TmMn6Ge6 (P6/mmm): calculated and measured properties

Lattice constant a
- calculated, GGA-PBE: 5.173 Å
- measured: 5.219 Å
- measured: 5.207 Å (diffraction)

Volume
- calculated, GGA-PBE: 14.46 Å³/atom
- calculated, r²SCAN: 14.41 Å³/atom
- measured: 14.72 Å³/atom (diffraction)
- measured: 14.71 Å³/atom (diffraction)

Lattice constant c
- calculated, GGA-PBE: 8.11 Å
- measured: 8.139 Å
- measured: 8.143 Å (diffraction)